Formula & Space group & Case & Functional & Remark & Result & measured \\
\hline
LaYInCd & No. 216 & - & HSE06 & - & stiffness matrix element C44 47.73 GPa; ν_VRH 0.267; longitudinal sound velocity vl (polycrystalline) 3.791 km s⁻¹; transverse sound velocity vt of the polycrystalline aggregate 2.139 km s⁻¹; ΘD (elastic) 231.3 K & - \\
Hf3RuIn2 & No. 123 & - & PBEsol & - & min. optical phonon freq. at Γ (imag. as negative) 45.34 cm^-1; 300 K lattice-scattering resistivity in the basal plane 61.52 uOhm cm; phonon contribution to the c-axis resistivity at 300 K 116.7 uOhm cm; λep 1.026; electronic mean free path ℓ at 300 K 3.299 nm & - \\
Cd2Sn2As2PSb & No. 5 & - & HSE06 & - & orientationally averaged effective hole mass (harmonic average) 0.067 m_0; mixing energy relative to Cd2Sn2As3Sb and Cd2Sn2P3Sb in the C2 structure -3.458 meV/atom & - \\
BaNi3 & No. 166 & - & PBEsol & - & density of states N(E) averaged over approximately EF ± 0.2 eV 0.925 states/eV per atom; mean Fermi velocity ⟨vF⟩ 2.738 10⁵ m/s & - \\
Au2AsPS8 & No. 5 & - & r2SCAN+D3(BJ) & doubtful & relative permittivity εr (electronic contribution, averaged over directions) 8.125; direction-averaged n(0) 2.850 & - \\
Zn4Sb2IBr & No. 82 & - & LDA & - & computed Eg^dir 0.982 eV & - \\
Au3Ge & No. 221 & - & r2SCAN+D3(BJ)+SOC & - & density of states N(E) averaged over approximately EF ± 0.2 eV 0.305 states/eV per atom & - \\
AgGaTe2 & I-42d & -3% biaxial strain in the (110) plane & PET-OMat-S (machine-learned potential) & - & volume 31 Å³ per atom & unstrained AgGaTe2 (I-42d): volume = 29.51 Å³/atom (diffraction) \\
YAu2Si2 & No. 139 & - & LDA & - & ΔHf -0.7 eV/atom & - \\
Ti3HfAl2C2 & P3m1 & - & PET-OMat-S (machine-learned potential) & - & min. optical phonon freq. at Γ (imag. as negative) 74.84 cm^-1 & - \\
B2 FeSi & - & - & TPSS & - & mean Fermi velocity ⟨vF⟩ 1.562 10⁵ m/s & - \\
AgPt5 & No. 12 & - & HSE06 & - & density of states N(E) averaged over approximately EF ± 0.2 eV 0.794 states/eV per atom & - \\